First-principles data

With r2SCAN, we obtain for La2Zn17 [R-3m, No. 166] a formation energy of -0.3 eV/atom. In experiments on La2Zn17 (R-3m), the formation enthalpy is -473 kJ/mol, or -0.258 eV per atom (give or take 0.036, at 298 K, by solution calorimetry in tin). Calculations on PdIn15Se16S8 [P1, No. 1] with r²SCAN+rVV10 yield a bulk modulus of 17 GPa. Calculations on the (010) surface plane of VSCl [Pmmn, No. 59] with r²SCAN+D4 yield a surface energy of 0.4 J/m2. With HSE06, we obtain for CaSiN [P-3m1] a calculated band gap of 0.3 eV.